| crystal | space group | system | functional | remark | maximum zone-center phonon frequency (no LO-TO splitting) [cm-1] | observed |
|---|---|---|---|---|---|---|
| ZrAgGa | I4mm | - | PBEsol | without LO-TO splitting | 200 | - |
| InGaZnO4 (indium gallium zinc oxide) | R3m | - | PBEsol | without LO-TO splitting | 626 | - |
| Cd3GeI8 | R-3m | +1% biaxial strain parallel to (0001) | rVV10 | without LO-TO splitting | 140 | - |
| LaSBr (lanthanum sulfobromide) | P4/nmm | - | rVV10 | without LO-TO splitting | 253 | - |
| CaBi2S3O | Cm | - | LDA | without LO-TO splitting | 380 | - |
| tetragonal SrCuO2 | - | uniaxial [100] strain of +2.25%, laterally clamped | PET-OMAD-S (machine-learned potential) | without LO-TO splitting | 500 | unstrained SrCuO2 (Cmcm): highest zone-centre phonon 580 cm⁻¹ (single crystal, polarized far-infrared reflectivity fit) |
| NiPdZn2As2 | P-4m2 | -0.75% axial strain in the [100] direction | PBEsol | without LO-TO splitting | 240 | - |
| Mg2Cd2HgSeTe4 | Cm | -1% biaxial strain parallel to (010) | r2SCAN | without LO-TO splitting | 285 | - |
| SrMgScPt2 | I-4m2 | on the lattice of SrMgTiPt2 | PET-OMat-S (machine-learned potential) | without LO-TO splitting | 315 | - |
| Sr2ZnTe2F2 | P-4m2 | - | SevenNet-l3i5 (machine-learned potential) | without LO-TO splitting | 257 | - |
| InAl5AsSb5 | P3m1 | at 1.5 GPa | PET-OMat-S+D3(BJ) (machine-learned potential) | without LO-TO splitting | 370 | - |
| SrBi2ZrO6 | R-3 | - | MACE-MPA-0 (machine-learned potential) | without LO-TO splitting | 603 | - |
| AlBAsSb | R3m | - | SevenNet-0 (machine-learned potential) | doubtful: it relaxed to a cell whose proportions differ from the given one's by over 8%; without LO-TO splitting | 567 | - |
| Ga2STe2 | I41md | - | MACE-MPA-0 (machine-learned potential) | without LO-TO splitting | 338 | - |
| AgCuZnPbTe4 | I-4 | - | PET-MAD-S 1.6 (machine-learned potential) | without LO-TO splitting | 186 | - |
| CaVZnF6 | P312 | +1.2% biaxial strain parallel to (0001) | HSE06 | without LO-TO splitting | 438 | - |
| Ce2Zn2Al4SiGe | Amm2 | - | PET-OMat-S (machine-learned potential) | without LO-TO splitting | 331 | - |
| LuRhPtAu | Pmmm | using the ScRhPtAu cell parameters | PBEsol | without LO-TO splitting | 202 | - |
| LuH2Se2Cl | P21/m | - | MACE-MPA-0 (machine-learned potential) | without LO-TO splitting | 2270 | - |
| WRu2Ag | Cmcm | - | PBEsol | without LO-TO splitting | 247 | - |
| MgZnSe2 | R-3m | - | SG4 | without LO-TO splitting | 272 | - |
| ZrTiO4 | I41md | - | PBEsol | without LO-TO splitting | 786 | ZrTiO4 (zirconium titanate, Zr/Ti disordered, Pbcn): highest zone-centre phonon 790 cm⁻¹ (powder, Raman spectroscopy) |
| Sc2Co3Ga | R-3m | -0.5% uniaxial strain along [1-100] | HSE06 | without LO-TO splitting | 365 | - |
| Ni2In | Fd-3m | - | PET-OMat-S (machine-learned potential) | without LO-TO splitting | 318 | - |
| NaH3N3C3O3Cl | R3m | -2.25% biaxial strain in the (0001) plane | r2SCAN | without LO-TO splitting | 3273 | - |
| Pd2InTi | P4/mmm | - | r2SCAN | without LO-TO splitting | 236 | - |
| MoGe2C3 | P3m1 | using the MoSi2C3 cell parameters | PBEsol | without LO-TO splitting | 811 | - |
| ScAt3 | Cmcm | - | PET-MAD-S 1.6+D3(BJ) (machine-learned potential) | doubtful: it relaxed to a cell whose proportions differ from the given one's by over 8%; without LO-TO splitting | 231 | - |
| SrPb3Se4 | Cmmm | - | BEEF-vdW | without LO-TO splitting | 142 | - |
| BaZn2Sn3 | P6/mmm | - | SevenNet-0 (machine-learned potential) | without LO-TO splitting | 121 | - |
| ZrTeS4 | P2/m | - | PET-MAD-S 1.6+D3(BJ) (machine-learned potential) | without LO-TO splitting | 313 | - |
| Ta3W2Ru | P4/mmm | - | SevenNet-l3i5 (machine-learned potential) | without LO-TO splitting | 151 | - |